Simulation summary

Q: What does PBE give for Au4AsF (P-43m)?
A: The hole effective mass mh* harmonically averaged over directions is 0.315 m0.

Task: estimate the PBEsol result for FeRhPd2 (Fm-3m) (on the lattice of FeCoPd2).
Answer: net spin moment 0.86 μB per atom

Q: What does PET-MAD-S 1.6 (machine-learned potential) give for trigonal Al2 As1 Sb1 (P3m1)?
A: The isotropic shear modulus μ (Hill approximation) is 32.08 GPa, the E_VRH is 81.34 GPa, the single-crystal elastic constant C11 is 102.1 GPa, the single-crystal elastic constant C12 is 40.39 GPa, the single-crystal elastic constant C13 is 28.47 GPa and the single-crystal elastic constant C33 is 127.4 GPa.

Task: estimate the PBE result for rhombohedral Cd2 Se1 Te1 (R3m).
Answer: calculated density 5.485 g cm⁻³, mean NN distance 2.723 Å, a-axis lattice constant 4.520 Å, lattice parameter c 22.14 Å and average distance from the Cd site to its 4 nearest neighbors 2.770 Å

Measurements on unstrained W (Im-3m) find a volume of 15.85 Å³/atom (298 K, diffraction).
Q: What does GFN1-xTB (tight binding) give for W (Im-3m) (-1% biaxial strain in the (110) plane)?
A: The V/N is 16.9 Å³ per atom.

Experiment gives InSb (F-43m) a shear modulus of 24.2 GPa (zincblende, isotropic polycrystal average), a Young's modulus of 61.9 GPa (zincblende, isotropic polycrystal average), a C11 of 67 GPa (single crystal, 298 K), a C12 of 36.45 GPa (zincblende), a C44 of 31 GPa and a Poisson's ratio of 0.27 (sphalerite).
Task: estimate the PBE+D3(BJ) result for zinc-blende indium antimonide (F-43m).
Answer: isotropic shear modulus μ (Hill approximation) 20.09 GPa, E_VRH 52.12 GPa, single-crystal elastic constant C11 60.23 GPa, single-crystal elastic constant C12 34.14 GPa, single-crystal elastic constant C44 26.83 GPa and VRH Poisson's ratio 0.297

Task: estimate the PBE result for monoclinic As1 Bi1 In3 P1 (Pm) (biaxially strained by +1.6% in the (001) plane).
Answer: strain energy Es 4.218 meV atom⁻¹ and ⟨σ∥⟩ (tension positive) 1.310 GPa

Measurements on BiI3 (R-3) find a smallest direct gap of 1.96 eV (single crystal, spectroscopic ellipsometry).
Task: estimate the HSE06@PBE result for BiI3 (P-3).
Answer: calculated minimum vertical band gap 3.130 eV